{"compound": "Co2Cu2Mo3Ni8W", "space_group": "I4/mmm, #139", "method": "PET-OMat-S (machine-learned potential)", "volume [Å³/atom]": 12.0}
{"compound": "holmium orthovanadate", "space_group": "I41/amd, #141", "method": "DFT-PBEsol", "lattice constant a [Å]": 7.102, "lattice constant c [Å]": 6.216, "observed": "a = 7.06, c = 6.25 Å (diffraction)"}
{"compound": "B2O6PbRa", "space_group": "R-3, #148", "method": "r2SCAN+rVV10", "calculated widest gap near the Fermi level [eV]": 2.486, "calculated gap between filled and empty levels [eV]": 2.486}
{"compound": "K2PdNiH6", "space_group": "P-3m1", "system": "Fe substituting for Ni, 1 in 6", "method": "SevenNet-l3i5 (machine-learned potential)", "substitution energy [eV]": 0.10}
{"compound": "Hf2ZrSnS8", "space_group": "Pm", "system": "sheet, 2 layers", "method": "PET-OMAD-S+D3(BJ) (machine-learned potential)", "cleavage energy [J/m2]": 0.64}
{"compound": "IrCo2Ga", "space_group": "F-43m", "method": "vdW-DF", "net moment [μB/atom]": 0.84}
{"compound": "Ag3F2Se", "space_group": "Immm, #71", "method": "DFT-PBEsol", "volume [Å³/atom]": 16.3}
{"compound": "Ba3LaO9Sn2", "space_group": "P-3m1, #164", "system": "point defect Ga_{Sn}, 1 out of 4", "method": "WC", "density of states within about 0.4 eV of the Fermi level [states/eV per atom]": 0.725}
{"compound": "Fe2GaNi", "space_group": "I4/mmm, #139", "system": "(100) face, 6.9 Å thick film", "method": "PBEsol+DMFT", "largest lasting moment of a d shell in the paramagnet [μB]": 2.410, "largest instantaneous moment of a d shell [μB]": 2.652}
{"compound": "iron monoaluminide", "space_group": "Pm-3m, #221", "system": "point defect Pd_{Al}, 1 out of 16", "method": "DFT (LDA)", "density of states within about 0.4 eV of the Fermi level [states/eV per atom]": 1.254, "spin polarisation near the Fermi level [%]": -41.47, "net spin moment of the cell [μB]": 9.358, "largest spin moment on one atom [μB]": 0.704}
{"compound": "Sn2Ta", "space_group": "Fddd, #70", "system": "(010) face, 9.8 Å thick film", "method": "DFT-r2SCAN", "mean distance to the nearest neighbour [Å]": 2.801, "distance between the film's outermost nuclei [Å]": 8.563, "shortest distance between two atoms [Å]": 2.691}
{"compound": "As2Ga5P2Sb", "space_group": "C2, #5", "system": "point defect Si_{Ga} (next to 2 As and 2 P), 1 out of 15", "method": "DFT-PBEsol", "substitution energy [eV]": 1.38}
{"compound": "IrNi4", "space_group": "I4/m, #87", "method": "PBEsol+DMFT", "calculated band gap [eV]": 0.00}
{"compound": "Li6Nb2PO6", "space_group": "P1", "system": "middle pair", "method": "r2SCAN+rVV10", "remark": "doubtful: the moment doesn't fit the electron count, so bands are partly filled on this k-mesh", "net spin moment of the cell [μB]": 0.667, "largest spin moment on one atom [μB]": 0.167}
{"compound": "Mo2NbW3", "space_group": "P4/mmm, #123", "system": "neutral point defect Vac_{Mo}, supercell size: 24 atoms, reference: pure elements", "method": "DFT-HSE06", "remark": "doubtful: it includes the strain energy of another functional's geometry", "defect formation energy [eV]": 4.19}
{"compound": "CN2VZr2", "space_group": "P3m1, #156", "method": "vdW-DF-cx", "density of states within about 0.4 eV of the Fermi level [states/eV per atom]": 0.429}